Simulation summary

crystal; space group; method; result; measured
orthorhombic MgAuP; #62; r2SCAN; magnetic moment 0.00 Bohr magnetons per atom; -
Na6Si2O7; P-1; r2SCAN; magnetic moment 0.00 Bohr magnetons per atom; -
monoclinic RaBiO2Br; #12; HSE06; computed energy band gap 4.60 eV; -
KSrBi; Pnma; r2SCAN+rVV10; "density 4.53 g cm⁻³; decomposition energy (negative if stable) -38 meV per atom; atomization energy per atom 2.69 eV/atom"; -
rhombohedral Cs3Au3Bi2; #166; r2SCAN+rVV10; magnetic moment 0.00 Bohr magnetons per atom; -
orthorhombic Ba2Pt2Sn; #43; r2SCAN; volume per atom 28.0 A^3/atom; -
orthorhombic Gd3B2N4; #71; r2SCAN; magnetic moment 0.00 Bohr magnetons per atom; -
orthorhombic CuAuS; #63; r2SCAN+rVV10; volume per atom 18.1 A^3/atom; -
monoclinic C3H3PN2; #8; r2SCAN+D4; heat of formation 0.20 eV/atom; -
tetragonal SrCrCl4; #140; harmonic phonons (r2SCAN+U+rVV10, with PBE+U's Born charges); "lowest optical phonon frequency at Γ from r2SCAN+U (negative if imaginary) 46 cm-1; max. phonon frequency at q = 0 (r2SCAN+U, without NAC) 314 cm-1; minimum phonon frequency over cell-doubling q-points calculated with r2SCAN+U (negative values indicate imaginary modes) 17 cm-1; largest imaginary phonon frequency (r2SCAN+U, reported as negative, 0 if none) 0 cm-1; maximum phonon frequency (r2SCAN+U) 355 cm-1; r²SCAN+U mean phonon frequency ⟨ω⟩ 160 cm-1"; -
Sr2ScRuO6; I4/m; r2SCAN; "density 5.47 g cm⁻³; decomposition energy (negative if stable) -69 meV per atom; atomization energy per atom 5.87 eV/atom"; -
orthorhombic strontium metavanadate; #36; r2SCAN; volume per atom 15.3 A^3/atom; SrV2O6 (Pnma): volume = 12.49 Å³/atom (diffraction)